Calculated properties

Formula, Symmetry, System, Functional, Remark, Result, experimental value
tetragonal intermetallic Ba5SrLa2In8, I4/mmm, -, SevenNet-0 (machine-learned potential), -, bulk modulus 28 GPa, -
TaNb2WS8, Pmm2, -, GFN1-xTB (tight binding), -, volume 16.7 Å³/atom, -
tetragonal YGeS, I4/mmm, "(100) surface, 5.6 Å thick", PBEsol, -, work function 4.11 eV, -
trigonal titanium tungsten nitride (TiWN2), P3m1, "(11-20) surface, 6.1 Å thick", PBEsol, -, surface energy 1.56 J/m2, -
alpha-Ta2C, P-3m1, "Ir substituting for Ta, 8.33% Ir", N12, -, density of states within about 0.4 eV of the Fermi level 0.339 states/eV per atom, -
potassium sodium scandium fluoride (K2NaScF6), -, "(100)-oriented slab, approximately 12 Å thick, with H on the outermost F sites", LDA, -, ionization energy 5.15 eV, -
ZrSe2Cl2, C2/m, "sheet, 1 layer", HSE12, -, calculated smallest direct gap 2.740 eV, -
tetragonal hafnium telluride (Hf5Te4), I4/m, "point defect Y_{Hf} (12-fold site), 6.67% Y-doped", SG4, -, density of states within about 0.4 eV of the Fermi level 0.600 states/eV per atom, -
double perovskite La2ZnPtO6, -, -, r2SCAN+D3(BJ), -, calculated smallest direct gap 2.153 eV, -
Y3Ir2NiAl3, P31m, "neutral Al interstitial, 27-atom cell", r2SCAN, -, density of states within about 0.4 eV of the Fermi level 0.501 states/eV per atom, -
Hf2TaRu, P4/mmm, "(110) surface, 11.3 Å film", r2SCAN, -, mean distance to the nearest neighbour 2.768 Å; distance between the film's outermost nuclei 9.160 Å; shortest distance between two atoms 2.675 Å, -
monoclinic lead palladium chloride (Pb2PdCl6), P2_1/c, "point defect Br_{Cl} (site 3 of 3), 8.33% Br-doped", LDA, -, calculated widest gap near the Fermi level 1.411 eV; calculated gap between filled and empty levels 1.411 eV, -
orthorhombic hafnium germanide (HfGe), Cmcm, "(001) surface, 9.6 Å thick", PBEsol, -, surface energy 1.64 J/m2, -
tetragonal intermetallic MnNi5Al2, I4/mmm, -, MGGAC, -, net magnetic moment 0.70 μB/atom, -
monoclinic calcium monoaluminate, P2_1/m, "point defect P_{O} (site 2 of 4), 3.12% P-doped", B3PW91, doubtful, calculated widest gap near the Fermi level 2.474 eV, -
GaAl3PAs3, Amm2, "In substituting for Al (next to 4 As), 1 in 18", HSE06, doubtful: it includes the strain energy of another functional's geometry, substitution energy 0.76 eV, -
W5Mo, P4/mmm, "(101) surface, 12.0 Å film", EAM (force field), -, surface energy 2.98 J/m2, -
intermetallic MoRuNi, -, "(010)-oriented slab, ~8 Å thick, indexed on the ordered crystal's axes", HSE06, -, calculated band gap 0.00 eV, -
NaLa2RuO6, P21/c, -, r2SCAN, not the ground state, largest spin moment on one atom 1.773 μB, "ordered moment = 1.87 μB (monoclinic double perovskite, for Ru, 4 K, neutron powder diffraction)"
VTaO4, P2/c, "neutral O vacancy (next to 1 Ta and 2 V), 24-atom cell", TPSSh, doubtful, calculated widest gap near the Fermi level 0.867 eV, -
Ba4Ni4SiGe7, Cm, -, HSE06, -, volume 21.4 Å³/atom, -
monoclinic intermetallic Mg4Co, C2/c, "(001) surface, 11.7 Å thick", MACE-MPA-0 (machine-learned potential), -, surface energy 0.71 J/m2, -
wolframite-type ferrous molybdate, -, "(001) surface, 7.3 Å thick", HSE06, "doubtful: the cells may be in different spin or electronic states, so their differences needn't come from the stated change", calculated band gap 1.26 eV, -
orthorhombic Ga2GeO5, Pnnm, "point defect Be_{Ge}, site fraction 1/4", r2SCAN, -, net spin moment of the cell 2 μB; largest spin moment on one atom 0.734 μB, -
monoclinic PdPt3P2Te6, C2/m, -, MACE-MPA-0 (machine-learned potential), -, shear modulus (Hill average) 19.68 GPa; Young's modulus (Hill average) 50.49 GPa; highest zone-centre vibration of the computed cell 259.3 cm⁻¹; energy of mixing from Pd2PTe3 and Pt2PTe3 in the P-3m1 structure 0.840 meV/atom; Poisson's ratio (Hill average) 0.283; longitudinal speed of sound in a polycrystal 2.757 km/s, -
rhombohedral intermetallic MoPd4, R-3m, "(10-11) surface, 7.1 Å thick", HSE03, doubtful: it includes the strain energy of another functional's geometry, surface energy 1.82 J/m2, -
Ti2NbRu6Al3, P-3m1, "neutral Al-on-Ru antisite (next to 4 Al, 1 Nb and 3 Ti), 36-atom cell, from the pure elements", MACE-MPA-0 (machine-learned potential), -, formation energy 0.75 eV, -
tetragonal intermetallic MnFe4, I4/mmm, -, r2SCAN-L, -, volume 11.2 Å³/atom, -
K5H4F, Immm, "O substituting for F, 1 in 5", HLE16, -, net spin moment of the cell 0.992 μB; largest spin moment on one atom 0.822 μB, -
rhombohedral Sn2GeSi3N8, R3m, "point defect Ce_{Sn} (4-fold site), site fraction 1/4", HSE06, doubtful: it includes the strain energy of another functional's geometry, substitution energy -2.17 eV, -
intermetallic Fe2Co3, -, "(0001)-oriented slab, t_film ≈ 8 Å, surface ∥ parent {111}_cubic, outermost Co → Ni", LDA, -, net magnetic moment 1.86 μB/atom, -
ScSbSeTe2, C2/m, "neutral Te-on-Se antisite (next to 6 Sb), 30-atom cell", HSE06+D3(BJ), -, density of states within about 0.4 eV of the Fermi level 0.133 states/eV per atom, -